GGA-PBE predicts that WTiSi₄ in Amm2 has a mean density of states in a window of roughly ±0.2 eV centred on EF of 0.563 states/eV per atom.
PET-OMAD-S (machine-learned potential) predicts that InGa3Sb4 in R3m has a lowest zone-centre optic mode frequency (negative when imaginary) of 29.39 cm-1.
GGA-PBEsol predicts that ZrNi6Ge3Si3 in P-6m2 has a mean density of states in a window of roughly ±0.4 eV centred on EF of 0.578 states/eV per atom.
PET-OMAD-S+D3(BJ) (machine-learned potential) predicts that Nb₂LiNaO₆ in R3 (+1.6% biaxial strain in the (11-20) plane, other dimensions held) has an elastic strain energy of 4.572 meV per atom and an average in-plane stress (σxx + σyy)/2 (tensile > 0) of 3.963 GPa.
SevenNet-0 (machine-learned potential) predicts that MgCdSn2O6 in R3 has a G_VRH of 50.46 GPa, a Young's modulus (Voigt–Reuss–Hill average) of 134.3 GPa, an elastic stiffness coefficient c11 of 239.9 GPa, an elastic stiffness coefficient c12 of 120.3 GPa, an elastic stiffness coefficient c13 of 82.00 GPa and an elastic stiffness coefficient c33 of 170.2 GPa.
rev-vdW-DF2 predicts that Ga2Se2Te in R-3m has a mean atomic volume of 23.8 A^3/atom. Measurements on Ga2Se2Te (I41md) find a volume of 28.26 Å³/atom (diffraction).
GGA-PBE predicts that HfGeO4 in I41/a has a volumetric mass density of 8.175 g/cm^3, a mean nearest-neighbor separation of 1.862 Å and an a-axis length of 4.910 Å. In the lab, it shows a = 4.85, c = 10.5 Å (scheelite).
MACE-MPA-0 (machine-learned potential) predicts that NbTiN₂ in P4/mmm (+0.8% uniaxial strain along [001]) has a mean atomic volume of 10.3 A^3/atom.
r²SCAN gives WSeTe in P-3m1 a theoretical Eg (direct) of 1.479 eV.
GGA-PBEsol gives SO₂ in P4₁2₁2 (remark: doubtful) a c-axis lattice parameter of 7.185 Å and an average distance from the S site to its 4 nearest neighbors of 2.056 Å.
GGA-PBEsol gives AlGaInAs₃ in P1 a mean atomic volume of 24.5 A^3/atom.
SevenNet-l3i5 (machine-learned potential) gives Al₄P₃As in Amm2 (remark: without LO-TO splitting) an ω_max(Γ) of 404 cm-1.
r²SCAN gives Be₂Ge in Fm-3m a mean atomic volume of 12.8 A^3/atom.
SevenNet-0 (machine-learned potential) gives LuYSi₂O₇ in C2 a lowest zone-centre optic mode frequency (negative when imaginary) of 97.79 cm-1.
rSCAN gives TiBaO₃ in P6₃/mmc (remark: doubtful: it includes the strain energy of another functional's geometry) a heat of formation of -3.25 eV per atom. In the lab, TiBaO3 (P4mm) shows a formation enthalpy of -1659.8 kJ/mol (298 K).
GGA-PBEsol predicts that Pd₂Pt₄GeSi₂ in Immm (+3% uniaxial strain along [010], other dimensions held) has a mean density of states in a window of roughly ±0.2 eV centred on EF of 0.331 states/eV per atom, an elastic strain energy of 11.60 meV per atom and a uniaxial tensile stress (negative in compression) of 7.752 GPa.
GGA-PBEsol predicts that RuNi2Cu in R3m (on the lattice of CoNi2Cu) (remark: doubtful) has a magnetic moment of 0.06 Bohr magnetons per atom.
PET-OMat-S (machine-learned potential) predicts that Li₂O in Pn-3m has a lowest zone-centre optic mode frequency (negative when imaginary) of -133.9 cm-1.
LAK predicts that AlInO₃ in R3c has a directional harmonic mean hole mass ⟨1/mh*⟩⁻¹ of 2.774 mₑ.
SCAN predicts that KCsClI in R3m has a theoretical VBM–CBM gap of 4.28 eV.
GGA-PBE gives Cr3Si-type AlMo₃ a mean density of states in a window of roughly ±0.2 eV centred on EF of 0.445 states/eV per atom.
GW (G₀W₀@PBE) predicts that cubic perovskite PbSnO3 in Pm-3m has a theoretical Eg (direct) of 3.917 eV. Experiment gives PbSnO3 (Fd-3m) a band gap of 2.8 eV (powder, UV-vis diffuse reflectance).
MACE-MPA-0 (machine-learned potential) gives V₂CrNbTa₂C₄ in Pm a compression modulus of 271 GPa.
GGA-PBE predicts that Hg₂SSe in R-3m has a Debye characteristic temperature from elastic data of 159.4 K.